Compound & Symmetry & Functional & Result & measured \\
\hline
RhF$_{3}$ (rhodium trifluoride) & R$\bar{3}$c, rhombohedral & r²SCAN & average vibrational frequency of the rhodium atoms 257 1/cm; average vibrational frequency of the fluorine atoms 362 1/cm & - \\
CrF$_{8}$H$_{2}$Na$_{2}$ & C2/m, monoclinic & r²SCAN+U & average vibrational frequency of the sodium atoms 173 1/cm; average vibrational frequency of the chromium atoms 380 1/cm; average vibrational frequency of the hydrogen atoms 1562 1/cm; average vibrational frequency of the fluorine atoms 293 1/cm & - \\
Ba$_{3}$Hf$_{2}$MnO$_{9}$ & P$\bar{3}$m1, trigonal & r²SCAN+U & average vibrational frequency of the barium atoms 116 1/cm; average vibrational frequency of the manganese atoms 319 1/cm; average vibrational frequency of the hafnium atoms 166 1/cm; average vibrational frequency of the oxygen atoms 395 1/cm & - \\
BaCrF$_{6}$In & P3m1, trigonal & r²SCAN+U & average vibrational frequency of the barium atoms 84 1/cm; average vibrational frequency of the indium atoms 68 1/cm; average vibrational frequency of the chromium atoms 337 1/cm; average vibrational frequency of the fluorine atoms 263 1/cm & - \\
Ag$_{2}$O$_{2}$Pd & Immm, orthorhombic & r²SCAN & average vibrational frequency of the silver atoms 95 1/cm; average vibrational frequency of the palladium atoms 184 1/cm; average vibrational frequency of the oxygen atoms 379 1/cm & - \\
AgPd$_{2}$S$_{3}$ & P$\bar{3}$m1, trigonal & r²SCAN & DOS-weighted average phonon frequency ω$_{av}$ 200 1/cm; θ$_{D}$ (from mean phonon frequency) 383 K; largest gap in the phonon spectrum 19 1/cm; ZPE 37.1 meV per atom; specific isochoric heat capacity c$_{v}$ at T = 298 K 0.327 J g⁻¹ K⁻¹ & - \\
CdZnO2 & P-4m2 & r²SCAN & average vibrational frequency of the cadmium atoms 122 1/cm; average vibrational frequency of the zinc atoms 176 1/cm; average vibrational frequency of the oxygen atoms 419 1/cm & - \\
NiInCr4S8 & F-43m & r²SCAN & average vibrational frequency of the nickel atoms 151 1/cm; average vibrational frequency of the indium atoms 136 1/cm; average vibrational frequency of the chromium atoms 229 1/cm; average vibrational frequency of the sulfur atoms 278 1/cm & - \\
CuBSe2 & Pna21 & r²SCAN & average vibrational frequency of the copper atoms 138 1/cm; average vibrational frequency of the boron atoms 524 1/cm; average vibrational frequency of the selenium atoms 189 1/cm & - \\
ScGaS3 & Pnma & r²SCAN & average vibrational frequency of the scandium atoms 210 1/cm; average vibrational frequency of the gallium atoms 180 1/cm; average vibrational frequency of the sulfur atoms 252 1/cm & - \\
RuAl2 & I4/mmm & r²SCAN & DOS-weighted average phonon frequency ω$_{av}$ 275 1/cm; θ$_{D}$ (from mean phonon frequency) 528 K; largest gap in the phonon spectrum 0 1/cm; ZPE 51.2 meV per atom; specific isochoric heat capacity c$_{v}$ at T = 298 K 0.413 J g⁻¹ K⁻¹ & RuAl2 (orthorhombic TiSi2 type, Fddd): Debye temperature 520 K (ceramic, from elastic constants, ultrasonic pulse echo) \\
Mg2Ga2SeS4 & P-3m1 & r²SCAN+rVV10 & average vibrational frequency of the magnesium atoms 241 1/cm; average vibrational frequency of the gallium atoms 177 1/cm; average vibrational frequency of the selenium atoms 141 1/cm; average vibrational frequency of the sulfur atoms 254 1/cm & - \\
orthorhombic YF3 & Pnma & r²SCAN & average vibrational frequency of the yttrium atoms 197 1/cm; average vibrational frequency of the fluorine atoms 300 1/cm & - \\
N$_{3}$VZn$_{2}$ & Cmc2$_{1}$, orthorhombic & r²SCAN & average vibrational frequency of the zinc atoms 172 1/cm; average vibrational frequency of the vanadium atoms 366 1/cm; average vibrational frequency of the nitrogen atoms 535 1/cm & - \\
K2LiTiAs2 & Ibam & r²SCAN+rVV10 & average vibrational frequency of the potassium atoms 115 1/cm; average vibrational frequency of the lithium atoms 298 1/cm; average vibrational frequency of the titanium atoms 232 1/cm; average vibrational frequency of the arsenic atoms 135 1/cm & - \\
IrO$_{5}$P & C2/c, monoclinic & r²SCAN & DOS-weighted average phonon frequency ω$_{av}$ 482 1/cm; θ$_{D}$ (from mean phonon frequency) 925 K; largest gap in the phonon spectrum 193 1/cm; ZPE 89.7 meV per atom; specific isochoric heat capacity c$_{v}$ at T = 298 K 0.376 J g⁻¹ K⁻¹ & - \\